DFT results

Calculations on a neutral As vacancy (site 4 of 4) in GaAl2BAs4 [Pm] (32-atom cell) with PBE yield a total spin moment ms of the cell of 0.922 Bohr magnetons and a maximum local spin moment of 0.123 Bohr magnetons.
Calculations on the (0 1 0) facet of orthorhombic H₄LiN₂Na [Fdd2] (t_film = 6.3 Å) with HSEsol yield a calculated electronic band gap of 3.5 eV.
Calculations on the Hf_Y defect in tetragonal B₄Co₄ScY [P4/mmm] (1/4 substitution) with MACE-MPA-0 (machine-learned potential) yield a ΔE_sub of 0.1 eV.
With HSE06+D3(BJ), we obtain for rhombohedral GaN₄ScY₂ [R3m] a calculated minimum vertical band gap of 2.401 eV.
Calculations on the (1 0 0) facet of orthorhombic CoFe₂ [Fmmm] (t_film = 4.3 Å) with PBE yield a magnetization M of 2.5 Bohr magnetons per atom.
Calculations on the (1 0 0) facet of orthorhombic Ca₂GeSiSr₂ [Pmn2₁] (t_film = 9.8 Å) with HSE06@PBE yield an E_vac − E_CBM of 2.5 eV.
Calculations on orthorhombic B₄ReTh [Cmmm] with r2SCAN yield an average DOS within approximately ±0.4 eV of the Fermi level of 0.230 states/eV per atom.
With HSE06@PBE, we obtain for a two-dimensional crystal of monoclinic BiSbSeTe₂ [C2/m] (N = 2 layers) an ionization potential (IP) of 4.9 eV.
Calculations on Sn2Ge2HfSi3O16 [Pmm2] with PBEsol yield a formation energy per atom of -2.2 eV per atom.
Calculations on WMo2C3 [P-6m2] with MACE-MPA-0 (machine-learned potential) yield a mean atomic volume of 10 Å3/atom.
Calculations on the (101̄0) facet of rhombohedral CaMgS₂ [R3̄m] (t_film = 5.6 Å) with PBE yield a mean nearest-neighbour (NN) spacing of 2.552 Å, an extent of the slab's atomic coordinates along the surface normal of 5.344 Å and a separation of the closest pair of atoms of 2.437 Å.
Calculations on the (1 1 0) facet of B11 AgZr (t_film = 7.3 Å) with EAM (force field) yield a surface formation energy of 1.3 J m⁻².
Calculations on the (0 0 1) facet of rock-salt LaSb [Fm3̄m] (t_film = 6.5 Å) with r²SCAN+D4 yield an E_vac − E_CBM of 3.7 eV.
With PBE, we obtain for the (0001) surface of α-Ti [P63/mmc] (4.6 Å film) (remark: doubtful: it includes the strain energy of another functional's geometry) a surface formation energy of 1.9 J m⁻². In experiments on Ti (P63/mmc), the mean surface energy is 1.7 J/m².
With PET-MAD-S 1.6 (machine-learned potential), we obtain for a neutral Sb-on-In antisite in Ag5InSnSb [Pmm2] (32-atom cell, from the pure elements) an E_form of 0.5 eV.
Calculations on the Cd_Mn defect (next to 2 Mn and 6 Te) in monoclinic Mn₃PdTe₄ [C2/m] (1/12 substitution) with PET-OMat-S (machine-learned potential) yield a ΔE_sub of 0.1 eV.
With PBEsol, we obtain for the (101̄0) facet of hexagonal SZn (t_film = 16.4 Å) a surface formation energy of 0.5 J m⁻².
With MACE-MPA-0 (machine-learned potential), we obtain for rutile GeO₂ a mean atomic volume of 10 Å3/atom. Experimentally, it has a volume of 9.22 Å³/atom (diffraction).
Calculations on tetragonal GaSb [I4̄m2] with r2SCAN yield an average DOS within approximately ±0.2 eV of the Fermi level of 0.367 states/eV per atom and an average band velocity magnitude at EF of 12.75 10⁵ m/s.
With PBEsol, we obtain for tetragonal NbO₄Ti [I4̄m2] a mean atomic volume of 12 Å3/atom.
Calculations on TiTaO4 [P21/c] with SevenNet-0 (machine-learned potential) yield a mean atomic volume of 12 Å3/atom.
With B3LYP, we obtain for LaScBiAlO6 [R3] a calculated electronic band gap of 4.0 eV.
Calculations on Sn2Sb2Se2Te3 [Cm] with SevenNet-0 (machine-learned potential) yield a mean atomic volume of 33 Å3/atom.
Calculations on orthorhombic HfO₄Si [Fmmm] with TPSS yield a me* of 0.79 m_e.